Simulation summary

Ta8Pd [#139], at 3 GPa
functional: TM
density of states N(E) averaged over approximately EF ± 0.2 eV: 0.750 states/eV per atom

BaGeAs2O8 [#12], (001) in-plane biaxial strain of +1%
functional: HSE
mean atomic volume: 14.4 Å³/atom

Cd5Se4Te [#160]
functional: r²SCAN
a-axis length: 4.398 angstrom
c: 53.84 angstrom
theoretical density: 5.554 g cm⁻³
mean NN distance: 2.670 angstrom

BaAg2Cl8 [#97]
functional: MS0
heat of formation: -0.97 eV per atom

Ir2Ni [#71]
functional: HSE
mean atomic volume: 12.9 Å³/atom

Pb5S4Se [#166]
functional: DFT-LDA
heat of formation: -0.60 eV per atom

AgZn3 [I4/mmm]
functional: GGA-PBEsol
remark: doubtful
average Fermi velocity: 10.30 10⁵ m/s

K3BiSe4 [#12], at the lattice parameters of Ag3BiSe4
functional: DFT-LDA
density of states N(E) averaged over approximately EF ± 0.2 eV: 0.885 states/eV per atom

Ag2CdSnBr6 [#146], at the lattice parameters of Na2CdSnBr6
functional: PBEsol+D3(BJ)
calculated smallest direct gap: 2.192 eV

In2CCl2 [P-3m1]
functional: HSE
calculated smallest direct gap: 1.763 eV
elastic constant C11: 132.4 GPa
elastic constant C12: 37.38 GPa
elastic constant C13: 0.84 GPa
elastic constant C33: 3.00 GPa
elastic constant C44: 0.18 GPa

Rb2H2Te [#15]
functional: GGA-PBEsol
G_VRH: 4.28 GPa
Young's modulus (Voigt–Reuss–Hill average): 11.55 GPa
ν (Hill average): 0.350
polycrystalline longitudinal sound velocity: 2.351 km/s
shear sound speed (polycrystalline): 1.130 km/s

rock-salt ZrN [#225], +3% uniaxial deformation along [111]
functional: vdW-DF3-opt1
mean atomic volume: 12.1 Å³/atom
experimental value: unstrained ZrN (Fm-3m): volume = 11.99 Å³/atom (diffraction)